r²SCAN+D3(BJ)-ATM predicts that monoclinic RbK2NaBr4 (P2/m) (+1.5% biaxial strain in the (001) plane) has a V/N of 34.9 Å³/atom.

MACE-MPA-0 (machine-learned potential) gives monoclinic KLiMgO2 (C2/m) a V/N of 13.7 Å³/atom.

GFN1-xTB (tight binding) predicts that trigonal Ge3C (P3m1) (-1.6% biaxial strain in the (10-10) plane) has a V/N of 18.4 Å³/atom.

PBEsol predicts that orthorhombic In3AlP2Sb2 (Pmm2) has a V/N of 28.3 Å³/atom.

PBEsol gives orthorhombic ordered Hf0.25Ti0.75Ir (Imm2) a V/N of 15.2 Å³/atom.

LDA gives cubic PdSn (P2_13) a V/N of 17.8 Å³/atom. In experiments on PdSn (Pnma), the volume is 18.74 Å³/atom (diffraction).

HSE06 gives monoclinic BaAuBSe3 (C2/m) (at 6 GPa) a V/N of 22.7 Å³/atom.

MACE-MPA-0 (machine-learned potential) predicts that rhombohedral Au3AgZn4 (R-3m) (at 10 GPa) has a V/N of 15.0 Å³/atom.

r²SCAN+rVV10 predicts that trigonal ordered PtSi0.5Ge1.5 (P3m1) has a V/N of 21.2 Å³/atom.

HSE12 gives orthorhombic Si3GeSn2 (Imm2) a V/N of 24.9 Å³/atom.

LDA predicts that Cd2MgS2Te (I-4m2) has a V/N of 25.7 Å³/atom.

vdW-DF2 predicts that rhombohedral La2Te2S (R-3m) has a V/N of 39.1 Å³/atom.